Computed values

As measured, SrTiO3 (I4/mcm) has a volume of 11.84 Å³/atom (diffraction). At the PET-MAD-S 1.6 (machine-learned potential) level, tetragonal strontium titanium oxide [I4/mcm, tetragonal] shows a mean atomic volume of 11.9 A^3/atom.